Q: What does PBE+U give for Gd3NbSb5 in P63/mcm?
A: The E_f is -0.76 eV per atom.

Q: What does DFT (PBE) give for an isolated sheet of Ge2SSe3 (remark: doubtful: it includes the strain energy of another functional's geometry)?
A: The E_f is -0.14 eV per atom.

Q: What does GFN1-xTB (tight binding) give for In5P3As2 in R3m?
A: The min. optical phonon freq. at Γ (imag. as negative) is 16.73 cm⁻¹.

Task: estimate the rVV10 result for MoReSe4 in P-6m2.
Answer: atomic volume 21.5 Å3/atom

Q: What does DFT-LDA give for WMo2VSeO7 in Cm?
A: The N(E) within ~0.4 eV of E_F is 0.181 states/eV per atom.

Q: What does DFT (PBEsol) give for Sn7Ge3Si6 in Pm (-1.5% isotropic strain within the (010) plane)?
A: The atomic volume is 25.9 Å3/atom.

Task: estimate the RPBE+D3 result for zinc blende GaP.
Answer: bulk modulus B_0 82 GPa
Measurements on GaP (F-43m) find a bulk modulus of 91.43 GPa.

Task: estimate the DFT (PBEsol) result for NbRu3Al2 in Cmmm (+3.6% uniaxial strain along [001]).
Answer: longest Nb–neighbour distance in the first coordination sphere 2.656 Å and mean lateral strain ε_lat -1.021 %

Q: What does SevenNet-l3i5 (machine-learned potential) give for Pd5NiGe3 in Amm2 (-0.8% isotropic strain within the (001) plane)?
A: The atomic volume is 14.9 Å3/atom.

Task: estimate the HSE06 hybrid DFT result for GeS2 in P3221.
Answer: calculated minimum vertical band gap 2.845 eV

Q: What does GFN1-xTB (tight binding) give for w-BN in P63mc (+1% uniaxial strain along [1-100])?
A: The calculated minimum vertical band gap is 9.433 eV.
Measurements on BN (hexagonal (h-BN), P63/mmc) find a smallest direct gap of 6.45 eV (film, doped, 300 K, photocurrent excitation spectroscopy).

Task: estimate the GFN1-xTB (tight binding) result for Ga8As7P in P3m1 (-1.6% biaxial strain in the (0001) plane) (remark: without LO-TO splitting).
Answer: highest phonon wavenumber at q = 0 (without LO–TO splitting) 323 cm⁻¹

Q: What does DFT (PBEsol) give for BaMnSb2 in I4/mmm?
A: The maximum atom-resolved spin moment is 4.268 Bohr magnetons.
Experiment gives it an ordered moment of 3.95 μB (for Mn, at 4 K, by neutron diffraction, on a single crystal).

Task: estimate the DFT (PBE) result for NiCuIn2 in C2/m (remark: doubtful: it includes the strain energy of another functional's geometry).
Answer: E_f -0.08 eV per atom

Task: estimate the DFT (PBE) result for TiNbVN3 in C2/m.
Answer: mass per unit volume 6.636 g/cc, mean nearest-neighbour distance 2.084 Å, unit cell dimension a 5.254 Å, b lattice parameter 9.056 Å, cell parameter along the c axis 5.210 Å and angle between the a and c axes of the conventional cell 109.3 °

Task: estimate the r²SCAN+rVV10 result for Hf2SSe3 in P-3m1 (P-3m1 chemical order, 12% hetero-pairs) (remark: doubtful: it includes the strain energy of another functional's geometry).
Answer: energy difference ΔE with respect to the P-3m1 arrangement having 25% dissimilar-atom pairs -0.055 meV per atom

Task: estimate the r²SCAN+D3(BJ) result for Al2SeS in P-6m2.
Answer: hole eff. mass (directional harmonic avg.) 0.541 mₑ

Q: What does DFT (PBE) give for Hf2Ta2NbC5 in R-3m (-1% biaxial strain in the (0001) plane)?
A: The N(E) within ~0.2 eV of E_F is 0.260 states/eV per atom, the E_strain is 4.436 meV per atom and the half-trace of the in-plane stress tensor (compression negative) is -6.282 GPa.

Q: What does rev-vdW-DF2 give for Ge3Si3N8 in Pm (ε = +1% along [001], all other strain components zero) (remark: doubtful)?
A: The hole eff. mass (directional harmonic avg.) is 1.273 mₑ.

Task: estimate the GFN1-xTB (tight binding) result for In4As3P in P-43m.
Answer: min. optical phonon freq. at Γ (imag. as negative) 17.87 cm⁻¹

Q: What does PBE+U give for Li3CrP2O8 in C2/m?
A: The atomic volume is 9.9 Å3/atom.

Task: estimate the MACE-MPA-0+D3(BJ) (machine-learned potential) result for an isolated sheet of WSSe (biaxial in-plane strain ε = -0.5%).
Answer: E_strain 0.673 meV per atom and avg. in-plane σ_2D (tension > 0) -0.739 N/m

Task: estimate the HSE06 hybrid DFT result for KNa2CuO2 in I4mm.
Answer: calculated bandgap energy 3.27 eV

Task: estimate the SevenNet-0 (machine-learned potential) result for Co2PtNi in Pmmm.
Answer: atomic volume 12.1 Å3/atom

Q: What does WC give for sederholmite (NiSe) (pressure: 2.5 GPa)?
A: The N(E) within ~0.2 eV of E_F is 0.632 states/eV per atom and the mean Fermi velocity ⟨v_F⟩ is 4.166 10⁵ m/s.

Q: What does PET-OMat-S (machine-learned potential) give for rutile HfO2?
A: The relative energy vs. the Pca21 polymorph is -7.07 meV per atom.

Task: estimate the DFT (PBEsol) result for ZrMnGa2 in Cmmm.
Answer: magnetic moment 0.63 μB per atom

Q: What does DFT (PBEsol) give for WC-type CrC in P-6m2?
A: The atomic volume is 8.0 Å3/atom.

Task: estimate the DFT (PBE) result for VSnS2Se2 in P3m1.
Answer: N(E) within ~0.2 eV of E_F 0.420 states/eV per atom, DOS spin polarization near E_F 77.97 % and maximum atom-resolved spin moment 1.281 Bohr magnetons

Q: What does WC give for YCd in Pm-3m (using the YZn cell parameters) (remark: doubtful: the average over energy may be far from the value at the Fermi level itself, and can even change the other way)?
A: The N(E) within ~0.2 eV of E_F is 1.318 states/eV per atom.

Q: What does HSE06@PBE give for Mg4ZrSnSi2N8 in P1?
A: The calculated minimum vertical band gap is 4.139 eV.

Task: estimate the rev-vdW-DF2 result for Ge2Ti2Te5 in P-3m1 (+2% strain applied along the [11-20] axis).
Answer: unit cell dimension a 3.818 Å, cell parameter along the c axis 18.38 Å, mass per unit volume 6.225 g/cc, mean nearest-neighbour distance 2.822 Å, longest Ge–neighbour distance in the first coordination sphere 2.919 Å and mean lateral strain ε_lat -0.632 %